Simulation summary

CaTiGeO5 (C2/c, #15) / DD-r²SCANH with spin-orbit coupling / calculated band gap Eg 5.39 eV
CdC4O4 (I4/mcm) / HSE06 / calculated band gap Eg 2.23 eV
Cd2GeSiAs4 (I-4, #82) / HSE06 / calculated band gap Eg 0.93 eV
CsCd4P3 (P4/mmm, #123) / HSE06 / calculated band gap Eg 1.20 eV
rock-salt SrPo / HSE06 / calculated band gap Eg 2.21 eV
Mg4VO5 (R-3m, #166) / r²SCANh / calculated band gap Eg 3.07 eV
Zn2GeO4 (Pnma, #62) / HSE06 / calculated band gap Eg 4.01 eV [observed: Zn2GeO4 (R-3): band gap = 4.68 eV]
Sr2Pd4Sn3 (Cmce) / r2SCAN / calculated band gap Eg 0.00 eV
BaGa2SiS6 (P1, #1) / DD-r²SCANH with spin-orbit coupling / calculated band gap Eg 4.44 eV [observed: BaGa2SiS6 (alloy, R3): band gap = 3.75 eV]
Ba2Cu(AsO4)2 (C2/m, #12) / HSE06 / calculated band gap Eg 4.21 eV
Al8BiAs7 (F-43m) / HSE06 / calculated band gap Eg 1.32 eV
Zn4Ga2O7 (P6_3/mmc, #194) / r2SCAN / calculated band gap Eg 1.50 eV
Ca3Te2S (C2/c, #15) / HSE06 / calculated band gap Eg 2.35 eV
wurtzite ZnTe / HSEsol / calculated band gap Eg 2.26 eV [observed: ZnTe (P63mc): band gap = 2.3 eV (nanostructure, micro-photoluminescence of single nanowires at room temperature)]
Cu2GaAlO4 (P-3m1) / r2SCAN / calculated band gap Eg 1.72 eV [observed: CuAl0.5Ga0.5O2 (alloy, R-3m): band gap = 2.84 eV (optical absorption)]
LaIn3S6 (P2_1/m, #11) / HSE06 / calculated band gap Eg 2.00 eV